DFT results

Task: estimate the r²SCAN result for GaAlN2 in Pmmn (-3% biaxial strain in the (100) plane).
Answer: E_strained − E_unstrained 34.80 meV/atom and average in-plane stress (σ_xx + σ_yy)/2 (tensile > 0) -21.72 GPa

Q: What does GGA-PBEsol give for hexagonal dinickel boride in P-62m?
A: The average volume per atom is 8.6 A^3/atom.
As measured, Ni2B (I4/mcm) has a volume of 8.82 Å³/atom (diffraction).

Task: estimate the r²SCAN result for orthorhombic Ca2Zn3 in Immm.
Answer: calculated band gap E_g 0.00 eV

Task: estimate the GGA-PBEsol result for trigonal NbP2Pd2 in P-3m1.
Answer: formation energy -0.60 eV/atom